crystal & space group & case & method & cell volume per atom [Å³ per atom] & lab value \\
\hline
alpha-CTa2 & P-3m1 & at 7.5 GPa & DFT-PBEsol & 13.3 & CTa2 (P-3m1) at ambient pressure: volume 13.77 Å³/atom (293 K, diffraction) \\